Computed values

compound & symmetry & method & result & measured \\
\hline
cubic ZrBaO$_3$ & Pm-3m & MACE-MPA-0 (machine-learned potential) & shear modulus (Hill average) 85.47 GPa; Young's modulus (Hill average) 215.4 GPa; elastic constant C11 285.1 GPa; elastic constant C12 81.87 GPa; elastic constant C44 76.12 GPa; Poisson's ratio (Hill average) 0.260 & shear modulus 103 GPa (cubic perovskite), Young's modulus 240.5 GPa (polycrystal, 96% dense, 298 K), Poisson's ratio 0.237 (polycrystal, 96% dense, 298 K) \\
diamond cubic Si & Fd-3m & MACE-MPA-0 (machine-learned potential) & shear modulus (Hill average) 49.17 GPa; Young's modulus (Hill average) 124.0 GPa; elastic constant C11 127.3 GPa; elastic constant C12 65.86 GPa; elastic constant C44 67.38 GPa; Poisson's ratio (Hill average) 0.261 & shear modulus 64 GPa (300 K), Young's modulus 160 GPa (roughly), C11 167.4 GPa (diamond structure, elastic wave velocity), C12 63.94 GPa (cubic, single crystal, 298 K), C44 79.2 GPa (diamond, single crystal), Poisson's ratio 0.23 (substrate, approximate) \\
InScN$_2$ & Imma & MACE-MPA-0+D3(BJ) (machine-learned potential) & shear modulus (Hill average) 119.5 GPa; Young's modulus (Hill average) 297.0 GPa; highest zone-centre vibration of the computed cell 554.8 cm⁻¹; energy relative to the R-3m order -1.851 meV/atom; Poisson's ratio (Hill average) 0.243; longitudinal speed of sound in a polycrystal 7.327 km/s & - \\
CuPt-ordered GaInSb$_2$ & R3m & MACE-MPA-0 (machine-learned potential) & shear modulus (Hill average) 20.96 GPa; Young's modulus (Hill average) 54.37 GPa; energy relative to the P3m1 structure 4.22 meV/atom; Poisson's ratio (Hill average) 0.297; Vickers hardness (empirical estimate) 3.165 GPa; longitudinal speed of sound in a polycrystal 3.669 km/s & - \\
PtRuNi2Si4 & Pm & SevenNet-l3i5 (machine-learned potential) & shear modulus (Hill average) 45.72 GPa; Young's modulus (Hill average) 126.0 GPa; Poisson's ratio (Hill average) 0.378; longitudinal speed of sound in a polycrystal 5.373 km/s; transverse speed of sound in a polycrystal 2.378 km/s; elastic Debye temperature 335.6 K & - \\
CdY$_2$S$_4$ & I-42d & PET-OMAD-S (machine-learned potential) & shear modulus (Hill average) 25.56 GPa; Young's modulus (Hill average) 63.62 GPa; elastic constant C11 71.34 GPa; elastic constant C12 8.53 GPa; elastic constant C13 33.94 GPa; elastic constant C33 96.94 GPa & - \\
Hf$_2$ZrBa$_3$O$_9$ & P4/mmm & SevenNet-0 (machine-learned potential) & shear modulus (Hill average) 94.39 GPa; Young's modulus (Hill average) 236.4 GPa; Poisson's ratio (Hill average) 0.252; longitudinal speed of sound in a polycrystal 6.204 km/s; transverse speed of sound in a polycrystal 3.572 km/s; elastic Debye temperature 478.6 K & - \\
NbSiC2 & P63mc & PET-OMat-S (machine-learned potential) & shear modulus (Hill average) 80.08 GPa; Young's modulus (Hill average) 209.9 GPa; elastic constant C11 321.0 GPa; elastic constant C12 112.8 GPa; elastic constant C13 109.6 GPa; elastic constant C33 355.2 GPa & - \\